Simulation summary

In experiments on Mo1 S1 Se1 (Janus 2H-type monolayer, P3m1), the highest zone-centre phonon is 441 cm⁻¹ (monolayer, 298 K, Raman). GFN1-xTB (tight binding) predicts that Mo1 S1 Se1 in #187 ((0001) in-plane biaxial strain of +0.75%) (remark: doubtful: it relaxed to a cell whose proportions differ from the given one's by over 8%; without LO-TO splitting) has a highest-frequency Γ mode without LO–TO splitting of 385 1/cm.

PET-MAD-S 1.6 (machine-learned potential) gives B2 AlNi (remark: without LO-TO splitting) a highest-frequency Γ mode without LO–TO splitting of 303 1/cm.